DFT results

PET-OMat-S (machine-learned potential) predicts that Ru2NbTa in P4mm (+3% (110) biaxial strain) has a mean atomic volume of 17 Å³ per atom.
HSE06 predicts that Sn5Ge7 in C2 ((010) in-plane biaxial strain of +3%, no out-of-plane cell relaxation) has a computed band gap of 0.2 eV.
PBEsol predicts that TiZrSrBaO6 in Pmm2 (+3% (001) biaxial strain) has a CBM effective mass of 1.37 m_0.
PBE predicts that In2ScYN4 in Pmm2 has a frequency of the lowest Γ-point optical mode (negative values denote imaginary frequencies) of 89.18 cm^-1, a ⟨ε∞⟩ of 9.523 and a directionally averaged long-wavelength refractive index of 3.086.
PET-OMAD-S (machine-learned potential) predicts that Pt2Mg in Fd-3m (in the NaPt2 lattice) has a Voigt–Reuss–Hill shear modulus of 64.17 GPa, an E_VRH of 167.5 GPa, an elastic tensor component C11 of 200.4 GPa, an elastic tensor component C12 of 114.8 GPa, an elastic tensor component C44 of 84.15 GPa and a VRH Poisson's ratio of 0.305.
PBEsol predicts that Al2Ga3AsSb4 in Imm2 has an enthalpy of formation of -0.1 eV atom⁻¹.
r²SCAN gives MnCoNi6 in P4/mmm a net magnetization of 1.3 μB/atom.
LDA predicts that NiO in R-3m (+2.4% uniaxial strain along [0001]) has a largest single-site spin moment (m_max) of 1.161 Bohr magnetons. When unstrained NiO (rhombohedral, R-3m) is measured, the ordered moment is 2 μB (for Ni, neutron diffraction).
PBE0@PBE gives SnAl2GeO6 in R3 (+2.4% biaxial strain in the (0001) plane) a computed band gap of 2.9 eV.
r²SCAN predicts that anatase HfO2 in I41/amd has a computed band gap of 5.1 eV. When HfO2 (phase not stated) is measured, the band gap is 5.8 eV (approximate).
CHGNet 0.3.0 (machine-learned potential) predicts that M'-type dysprosium tantalate (under uniaxial strain of -2% in the [010] direction) (remark: not the ground state) has a mean atomic volume of 12 Å³ per atom. Experimentally, unstrained DyTaO4 (P2/c) has a volume of 12.36 Å³/atom (diffraction).
PET-MAD-S 1.6 (machine-learned potential) predicts that ScVPSb in P63mc has an enthalpy of formation of -0.9 eV atom⁻¹.